DFT results

We ran AM05 on C40 tungsten disilicide (ε_biax = +2% in the (10-10) plane) (remark: without LO-TO splitting) and found that its maximum zone-center phonon frequency (no LO-TO splitting) is 420 cm⁻¹. Experiment gives WSi2 (I4/mmm) a highest zone-centre phonon of 450 cm⁻¹ (film, Raman scattering).

When NbRuNiAl in P4mm is calculated with DFT (PBEsol), the lowest zone-center optical phonon frequency (negative if imaginary) is 144.8 cm⁻¹.

We ran vdW-DF3-opt1 on ordered In0.25Ga0.5Al0.25As0.5P0.5 in P2, monoclinic and found that its mixing energy relative to InGa2AlP4 and InGa2AlAs4 in the P-42m structure is 7.498 meV/atom.

When CoTaSi in Cmcm, orthorhombic is calculated with r2SCAN meta-GGA, the unit-cell parameter a is 3.554 Å, the unit-cell edge length b is 9.039 Å, the lattice parameter c is 4.885 Å, the density is 11.34 g/cm³ and the nearest-neighbor distance averaged over all atoms is 2.379 Å.

We ran r²SCAN+SOC on Li2ThSr2S5 in C2/m, monoclinic and found that its formation energy from the elements is -2.15 eV per atom.

We ran PET-OMat-S (machine-learned potential) on NiAs-type SnPt (ε_biax = +0.75% in the (0001) plane) and found that its strain energy is 1.674 meV/atom and its mean in-plane stress (negative in compression) is 1.644 GPa.

We ran DFT-LDA on Cu2TeI3Br3 in P1 (remark: doubtful: this method may have relaxed the cell to another structure than the given one) and found that its formation energy from the elements is -0.51 eV per atom.

We ran HSE12s on MoW2TaN4 in Amm2, orthorhombic and found that its V/N is 10.1 Å3/atom.

We ran r2SCAN meta-GGA on BaV2PdO8 in P-3 (remark: without LO-TO splitting) and found that its maximum zone-center phonon frequency (no LO-TO splitting) is 944 cm⁻¹.

We ran HSE06 hybrid DFT on TiRhCuSn in F-43m (remark: without LO-TO splitting) and found that its maximum zone-center phonon frequency (no LO-TO splitting) is 218 cm⁻¹.

We ran HSE06 hybrid DFT on CoNbSi in F-43m, cubic (+1.5% uniaxial strain parallel to [111]) and found that its calculated electronic band gap is 1.56 eV.

We ran r²SCAN+D3(BJ) on PtNO2F6 in Cmmm (at 1.5 GPa) and found that its mean density of states in a window of roughly ±0.2 eV centred on EF is 0.533 states/eV per atom, its DOS spin polarization near EF is -93.96 % and its maximum local spin moment is 0.416 μ_B.

We ran HSE06 hybrid DFT on CoFeTa4 in I422, tetragonal (shear strain of +3% between the [110] and [001] directions) and found that its calculated electronic band gap is 0.00 eV.

We ran r2SCAN meta-GGA on RuMo2Ti2 in I4/mmm, tetragonal and found that its unit-cell parameter a is 3.106 Å, its lattice parameter c is 15.71 Å, its density is 8.516 g/cm³ and its nearest-neighbor distance averaged over all atoms is 2.660 Å.

When ordered Rb0.5K0.5Br in Fm-3m, cubic is calculated with DFT (PBEsol) (remark: without LO-TO splitting), the maximum zone-center phonon frequency (no LO-TO splitting) is 88 cm⁻¹.

We ran r2SCAN meta-GGA on Pb3BeS2Te2 in R3m, rhombohedral and found that its V/N is 33.4 Å3/atom.

When ordered Ba0.5Sr0.25Ca0.25S in P2/m, monoclinic (+1.5% uniaxial strain parallel to [100]) is calculated with HSE06 hybrid DFT, the calculated minimum direct energy gap is 3.139 eV, the strain energy is 1.342 meV/atom and the tension-positive uniaxial stress is 0.993 GPa.

We ran HSE06 hybrid DFT on SnGe4Si in Imm2, orthorhombic (remark: without LO-TO splitting) and found that its maximum zone-center phonon frequency (no LO-TO splitting) is 382 cm⁻¹.

We ran r2SCAN meta-GGA on SnAg3F7 in Cm, monoclinic (at 2 GPa) and found that its V/N is 13.6 Å3/atom.

When ZnNiRuTa in F-43m, cubic is calculated with PBEsol+SOC, the mean density of states in a window of roughly ±0.2 eV centred on EF is 0.733 states/eV per atom.

We ran SevenNet-l3i5 (machine-learned potential) on ordered Ba2Zn2Si0.5Ge0.5Pb in Imm2, orthorhombic and found that its Hill-averaged shear modulus GH is 14.75 GPa, its E_VRH is 38.50 GPa, its largest normal-mode wavenumber at the simulation cell's Brillouin-zone center is 171.8 cm⁻¹, its mixing energy relative to Ba2Zn2SiPb and Ba2Zn2GePb in the P-6m2 structure is -1.748 meV/atom, its ν_VRH is 0.305 and its longitudinal wave velocity of the polycrystalline aggregate is 2.987 km s⁻¹.

We ran DFT (PBEsol) on InSiP in R3m and found that its elastic stiffness coefficient c13 is 36.68 GPa, its elastic stiffness coefficient c33 is 158.1 GPa, its elastic stiffness coefficient c44 is 32.61 GPa, its ν_VRH is 0.269, its theoretical Vickers hardness (Hv, empirical model) is 5.948 GPa and its longitudinal wave velocity of the polycrystalline aggregate is 5.512 km s⁻¹.

When RaLi4Sb2 in R-3m, rhombohedral is calculated with PET-MAD-S 1.6 (machine-learned potential) (remark: without LO-TO splitting), the maximum zone-center phonon frequency (no LO-TO splitting) is 359 cm⁻¹.

We ran HSE06 hybrid DFT on ZnCa2Te2S in Immm, orthorhombic and found that its calculated electronic band gap is 1.38 eV.

When ordered GaP0.5As0.5 in P3m1, trigonal (ε_biax = -0.5% in the (0001) plane) is calculated with DFT (PBEsol), the calculated minimum direct energy gap is 0.888 eV. Experimentally, GaP0.5As0.5 (alloy, F-43m) has a smallest direct gap of 2.04 eV (polycrystal, 1e+17 carriers per cm³, 300 K, electroreflectance).

We ran r2SCAN meta-GGA on AlGaInAs3 in P3m1, trigonal (+1.5% uniaxial strain parallel to [0001]) and found that its calculated minimum direct energy gap is 0.544 eV.

When AuLaO2 in R-3m, rhombohedral (at 8 GPa) is calculated with HSE06 hybrid DFT, the calculated electronic band gap is 3.68 eV.

When CuSrBaSb2 in Cmc21, orthorhombic is calculated with HSE06 hybrid DFT, the calculated electronic band gap is 0.00 eV.

We ran r2SCAN meta-GGA on Ba2OTe in P4/nmm (+3% shear strain between [001] and [100]) and found that its lowest zone-center optical phonon frequency (negative if imaginary) is 36.59 cm⁻¹, its ⟨ε∞⟩ is 4.840 and its isotropically averaged refractive index n(λ → ∞) is 2.200.

We ran DFT (PBEsol) on MgY3N in Pm-3m and found that its ν_VRH is 0.230, its longitudinal wave velocity of the polycrystalline aggregate is 5.660 km s⁻¹, its polycrystalline shear wave velocity is 3.353 km s⁻¹ and its Debye temperature (elastic) is 392.3 K.

When AlKC2O6 in R-3, rhombohedral is calculated with DFT (PBEsol), the total (electronic + ionic) dielectric constant is 6.2.

When Cd4GeS5 in I4/mmm, tetragonal is calculated with DFT (PBEsol) (remark: doubtful: differences from other cells or methods may come from unequal k-meshes, smearings or other settings), the elastic stiffness coefficient c44 is 32.80 GPa.